First-principles data

With r²SCAN, we obtain for Al5Mn2Sc (I4/mmm, tetragonal) (+0.8% (001) biaxial strain) a volume of 16 Å³/atom.
Calculations on NiBaS2O8 (R-3, rhombohedral) with MS0 yield a volume of 13 Å³/atom.
With SevenNet-l3i5 (machine-learned potential), we obtain for Al3Ga2NSb4 (R3m, rhombohedral) a volume of 25 Å³/atom.
Calculations on sphalerite ZnTe with Stillinger-Weber (force field) yield a volume of 28 Å³/atom. As measured, it has a volume of 28.22 Å³/atom (diffraction).